| compound | space group | case | functional | remark | result | measured |
|---|---|---|---|---|---|---|
| Cl4 Li1 N4 Zr4 | R-3m | -1.5% biaxial strain in the (0001) plane | PBE+D3(BJ) | doubtful | electronic density of states near the Fermi level (within about 0.4 eV) 0.163 states/eV per atom | - |
| C2 Si1 W1 | P3m1 | P3m1 order with 25% unlike pairs | rev-vdW-DF2 | - | electronic density of states near the Fermi level (within about 0.4 eV) 0.360 states/eV per atom | - |
| TiB | Pnma | - | PBEsol | - | electronic density of states near the Fermi level (within about 0.4 eV) 0.531 states/eV per atom | - |
| Cr3 Mo1 O12 | Cmmm | - | LDA | doubtful | electronic density of states near the Fermi level (within about 0.4 eV) 0.463 states/eV per atom | - |
| ordered HfSe1.5Te0.5 | P-3m1 | - | r2SCAN | doubtful | electronic density of states near the Fermi level (within about 0.4 eV) 0.117 states/eV per atom | - |
| ordered Sn0.375Si0.625 | Cm | -3.6% uniaxial strain along [100], other dimensions held | PBE | doubtful | electronic density of states near the Fermi level (within about 0.4 eV) 0.110 states/eV per atom | - |
| Pb3 Te7 Zr2 | I4/mmm | - | PBE | - | electronic density of states near the Fermi level (within about 0.4 eV) 0.417 states/eV per atom | - |
| Mn6 Sc1 Sn6 | P6/mmm | spins ferromagnetic | optB86b-vdW | - | electronic density of states near the Fermi level (within about 0.4 eV) 0.552 states/eV per atom; spin polarization near EF -15.08 %; largest atomic spin magnetic moment 2.244 μ_B | Mn6 Sc1 Sn6 (P6/mmm): ordered moment = 2.15 μB (for Mn, roughly, at 2 K, by neutron diffraction) |